Computed values

1. Th-Ru-In compound ThRuIn (Pnma, no. 62), (210) surface plane: PET-MAD non-dissociative CH4 adsorption energy for structures optimised and evaluated with a machine-learning interatomic potential -0.27 eV
2. ScOF (Fdd2, no. 43): r2SCAN decomposition energy (negative if stable) 18 meV atom⁻¹
3. erbium iron germanide ErFe4Ge2 (Pnnm, no. 58), (110) surface plane: RPBE E_ads(N) from RPBE -0.80 eV, E_ads(O) from RPBE -1.61 eV, ΔE_N* − ΔE_O* (RPBE) 0.81 eV
4. ZrSiTe (I4/mmm, no. 139): r²SCAN+rVV10 formation energy -0.85 eV/atom
5. TlInO2Cl2 (P2/c, no. 13): r²SCAN+rVV10 V/N 20.1 A^3/atom
6. Ba2OSe (P4/nmm, no. 129): r2SCAN density 5.18 g/cc, decomposition energy (negative if stable) 27 meV atom⁻¹, atomisation energy per atom 4.91 eV/atom
7. nickel phosphide Ni2P (Pnma, no. 62): PBEsol V/N 10.8 A^3/atom [experiment: Ni2P (P-62m): volume 11.17 Å³/atom (diffraction)]
8. NiAs-type NiBi (P63/mmc, no. 194): PBE density 11.18 g/cc, decomposition energy (negative if stable) 14 meV atom⁻¹, atomisation energy per atom 3.66 eV/atom, Fermi-level density of states 0.69 per eV per atom
9. MgTiW3N6 (P-31m): HSE06 density 10.49 g/cc
10. příbramite (CuSbSe2): r²SCAN+rVV10 density 6.06 g/cc, decomposition energy (negative if stable) -9 meV atom⁻¹, atomisation energy per atom 3.33 eV/atom
11. PdCu2 (P-3m1), (10-10) surface: PBE WF 4.72 eV
12. RbNbB2O6 (P-1, no. 2): r2SCAN energy gain on self-trapping of an excess electron 0.40 eV, energy of the self-trapped electron level below the conduction band edge 1.08 eV, energy level below the CBM of an electron self-trapped on Nb 1.08 eV
13. Au on Pd(100) at −2% strain, at 330 K and 0.3 ML/s: PBE hop and exchange barriers with kinetic Monte Carlo atoms embedded in the seed layer by exchange 0.0 %
14. Zr2WPd (Fm-3m), no spin: r²SCAN+rVV10 formation energy -0.21 eV/atom
15. bismuth gold telluride Bi2AuTe5 (R-3m, no. 166): r²SCAN+rVV10 V/N 30.6 A^3/atom
16. Ca2H2S3 (P-3m1, no. 164): r2SCAN static dielectric constant 6.9